Simulation summary

In the lab, La2MgRhO6 (P21/c) shows a volume of 12.37 Å³/atom (diffraction). When La2MgRhO6 (P2_1/c) is calculated with DFT-PBE, the volume per atom is 12.6 A^3/atom.